First-principles data

tetragonal ordered Ga0.6Al0.4P0.4Sb0.6 (I-4m2, tetragonal) / r2SCAN / V/N 25 A^3/atom
TaNi7 (Fm-3m) / EAM (force field) (remark: without LO-TO splitting) / highest phonon wavenumber at q = 0 (without LO–TO splitting) 322 cm⁻¹
monoclinic ordered Sn0.75Ge0.25Te (P2/c, monoclinic) / mBJ / median ħω of optical transitions 1.653 eV
rhombohedral InMoN2 (R-3m, rhombohedral) / r2SCAN / calculated Eg 0.0 eV
cubic La2Au6In (Fm-3m, cubic) / HSE06 / calculated Eg 0.0 eV
rhombohedral InSbSeTe2 (R3m, rhombohedral) / TPSS / median ħω of optical transitions 2.174 eV
orthorhombic Cu2Ga4AsPSe4 (C222, orthorhombic) / PET-OMAD-S (machine-learned potential) / GH 31.05 GPa / aggregate Young's modulus Y (VRH) 80.99 GPa / νH 0.304 / longitudinal acoustic velocity (polycrystalline average) 4.542 km s⁻¹ / vt (polycrystal) 2.410 km s⁻¹ / Debye temperature from elastic wave velocities 288.7 K
hexagonal SbF3 (P63, hexagonal), at 4 GPa / rev-vdW-DF2 / calculated Eg 4.1 eV; vs experiment: SbF3 (Ama2) at ambient pressure: optical gap 4.3 eV (UV-vis-NIR absorption edge)